Computed values

Formula  Space group  Case  Theory  Result  experiment
CaZrSe3  Pnma  on the lattice of SrZrSe3  r²SCAN  mean distance to the nearest neighbour 2.723 Å; mean distance from the Ca site to its 8 nearest neighbours 3.233 Å  -
rutile GeO2  -  -  r²SCAN  shear modulus (Hill average) 151.9 GPa; Young's modulus (Hill average) 380.1 GPa; elastic constant C11 341.8 GPa; elastic constant C12 188.2 GPa; elastic constant C13 177.2 GPa  shear modulus 150 GPa (tetragonal, isotropic average), Young's modulus 378 GPa (tetragonal, isotropic average), C11 337.2 GPa (single crystal, ultrasonics), C12 188.2 GPa (rutile structure, 298 K), C13 187.4 GPa (single crystal, ultrasonics)